Simulation summary

According to HSE06+D3, YTe3 (Cmcm) has a volume of 28 Å³/atom.
At the r²SCAN+rVV10 level, cubic NbFeSb (niobium iron antimonide) (F4̄3m) shows a volume of 17 Å³/atom.
At the revPBE level, chalcocyanite (copper sulphate) (remark: it relaxed far from the starting structure) shows a volume of 13 Å³/atom. In experiments on it, the volume is 11.36 Å³/atom (diffraction).
According to revPBE, fluorite-type AuGa₂ has a volume of 20 Å³/atom. In experiments on it, the volume is 18.57 Å³/atom (diffraction).
At the LDA level, tetragonal lithium yttrium fluoride shows a volume of 11 Å³/atom. As measured, it has a volume of 11.93 Å³/atom (diffraction).
At the SCAN level, perovskite potassium copper trifluoride (I4/mcm) shows a volume of 13 Å³/atom. In the lab, it shows a volume of 13.49 Å³/atom (diffraction).
At the PBE0 level, chromium germanium carbide MAX phase shows a volume of 12 Å³/atom.
According to BEEF-vdW, delafossite palladium cobaltate (R3̄m) has a volume of 11 Å³/atom.
According to PBE0, Bi4Ge3O12 (I-43d) has a volume of 16 Å³/atom. In the lab, Bi4Ge3O12 (I-43d) shows a volume of 15.22 Å³/atom (diffraction).
At the revTPSS level, hexagonal tungsten carbide (P6̄m2) shows a volume of 10 Å³/atom. Measurements on it find a volume of 10.32 Å³/atom (diffraction).
At the BLYP level, B2 RuAl (Pm-3m) shows a volume of 14 Å³/atom. In experiments on it, the volume is 13.39 Å³/atom (diffraction).
According to r²SCANh, CeCoIn5 (P4/mmm) has a volume of 23 Å³/atom. When CeCoIn5 (P4/mmm) is measured, the volume is 22.80 Å³/atom (diffraction).
According to r²SCANh, rock-salt sodium fluoride has a volume of 12 Å³/atom. Experimentally, it has a volume of 12.44 Å³/atom (303 K, diffraction).
According to PBE, cubic Na₂O (disodium oxide) (Fm3̄m) has a volume of 15 Å³/atom. When Na2O (Fm-3m) is measured, the volume is 14.25 Å³/atom (diffraction).
According to optB86b-vdW, KNbO3 (Pm-3m) has a volume of 13 Å³/atom. In the lab, KNbO3 (P4mm) shows a volume of 12.98 Å³/atom (diffraction).
At the BLYP level, α-cadmium arsenide (I4₁/acd) shows a volume of 29 Å³/atom. Measurements on Cd3As2 (I41/acd) find a volume of 25.36 Å³/atom (100 K, diffraction).
At the optB88-vdW level, hcp holmium shows a volume of 30 Å³/atom. In the lab, it shows a volume of 31.12 Å³/atom (diffraction).
At the PBE+D3 level, KTP-type thallium titanyl phosphate (remark: D3 may have made this false) shows a volume of 14 Å³/atom. In experiments on it, the volume is 13.72 Å³/atom (293 K, diffraction).
According to optB86b-vdW, rock-salt KCl (Fm-3m) has a volume of 31 Å³/atom. Measurements on it find a volume of 30.94 Å³/atom (diffraction).
At the r²SCANh level, CrB-type PrNi shows a volume of 22 Å³/atom. Measurements on it find a volume of 22.06 Å³/atom (diffraction).
According to PBE, YAB (yttrium aluminum borate) (R32) has a volume of 9 Å³/atom. Experimentally, YAl3(BO3)4 (R32) has a volume of 9.02 Å³/atom (diffraction).
According to LAK, zircon-type ytterbium orthovanadate has a volume of 13 Å³/atom. Measurements on it find a volume of 12.87 Å³/atom (diffraction).
According to optB86b-vdW, NaCl-type terbium mononitride has a volume of 15 Å³/atom. As measured, it has a volume of 15.01 Å³/atom (diffraction).
According to PET-OMat (a learned potential that was trained on PBE), at its own relaxed structure and not DFT's, orthorhombic antimony(III) selenide has a volume of 30 Å³/atom. Measurements on it find a volume of 26.92 Å³/atom (diffraction).
According to PBE+D3, cubic Co₂MnSn (Fm3̄m) has a volume of 13 Å³/atom. Measurements on it find a volume of 13.57 Å³/atom (diffraction).
According to r2SCAN, AlB2-type manganese diboride (P6/mmm) has a volume of 8 Å³/atom. In the lab, MnB2 (P6/mmm) shows a volume of 7.93 Å³/atom (diffraction).
At the revPBE level, chalcopyrite copper indium telluride shows a volume of 32 Å³/atom. Measurements on CuInTe2 (I-42d) find a volume of 29.33 Å³/atom (diffraction).
At the revPBE+D3 level, tetragonal BaLa₂ZnO₅ (I4/mcm) shows a volume of 15 Å³/atom. In the lab, it shows a volume of 15.37 Å³/atom (diffraction).
According to HSE06+D3, tetragonal Ti₂Ag (I4/mmm) has a volume of 16 Å³/atom.
According to r2SCAN, zinc-blende gallium(III) arsenide (F4̄3m) has a volume of 23 Å³/atom. Experiment gives GaAs (F-43m) a volume of 22.59 Å³/atom (diffraction).
At the LDA level, triclinic WOF₄ (tungsten oxide tetrafluoride) (P1̄) shows a volume of 13 Å³/atom. Measurements on WOF4 (C2/m) find a volume of 14.86 Å³/atom (diffraction).
According to vdW-DF2, orthorhombic lithium tetrahydroborate has a volume of 9 Å³/atom.